First-principles data

Calculations on the (1 0 0) facet of orthorhombic Mn₃B₄ (space group No. 71) (4.4 Å thick) with DFT-PBEsol (remark: doubtful) yield a ⟨dNN⟩ of 1.889 Å, a z_max − z_min of the slab's atomic positions of 3.092 Å and a shortest interatomic distance of 1.694 Å.

With optB88-vdW, we obtain for the (1 1 0) facet of cubic HfNbMnCo (space group No. 216) (6.5 Å thick) a net spin moment of 0.4 μB/atom.

Calculations on tetragonal RbNaS (space group No. 129) with DFT-HSE06 yield an atomic volume of 28 A^3/atom. In experiments on RbNaS (P4/nmm), the volume is 27.78 Å³/atom (diffraction).

Calculations on Hg2Al3GaSe4 (space group Cm) with DFT-PBEsol (remark: doubtful) yield a conduction-band effective mass of 0.26 m0.

Calculations on a neutral Sr vacancy (site 2 of 2) in SrBiO3 (space group R3) (30-atom cell, from the pure elements) with DFT-HSE06 (remark: doubtful: it includes the strain energy of another functional's geometry) yield a formation energy of 7.8 eV.

Calculations on zinc-site lithium (Li_Zn) (next to 1 Rh, 9 Ti and 4 Zn) in tetragonal Ti₃RhZn₂ (space group No. 99) (1 of 8 replaced) with r²SCAN+SOC (remark: doubtful: it includes the strain energy of another functional's geometry) yield a substitution energy E_sub of 1.3 eV.

With DFT-r2SCAN, we obtain for a neutral nitrogen interstitial defect (Nᵢ) in tetragonal MnPt₅P (space group No. 123) (28-atom supercell) a density of electronic states g(E) within roughly 0.4 eV on either side of the Fermi level of 0.360 states/eV per atom, a spin polarization near EF of 8.72 %, a total magnetic moment per cell of 18.35 μ_B and a largest local magnetic moment (spin contribution) of 4.271 μ_B.

With r²SCAN+rVV10, we obtain for the (1 1 0) facet of tetragonal Y₃PdCu₂ (space group No. 123) (4.9 Å thick) a WF of 3.1 eV.

With OFR2, we obtain for rhombohedral Sc₂Co₃Al (space group No. 166) a density of electronic states g(E) within roughly 0.4 eV on either side of the Fermi level of 1.246 states/eV per atom.

Calculations on the (112̄0) facet of rhombohedral Na₄AgI₅ (space group No. 166) (4.5 Å thick) with DFT-r2SCAN yield an ionization potential (IP) of 5.7 eV.

Calculations on neutral zirconium on the antimony site (Zr_Sb) in tetragonal Sc₃ZrSb₂ (space group No. 115) (24-atom supercell) with DFT (LDA) yield a density of electronic states g(E) within roughly 0.4 eV on either side of the Fermi level of 0.957 states/eV per atom.

With r²SCAN+SOC, we obtain for the (1 1 1) facet of cubic RhPt₃ (space group No. 221) (4.5 Å thick) (remark: doubtful: it includes the strain energy of another functional's geometry) a surface energy γ of 1.8 J m⁻².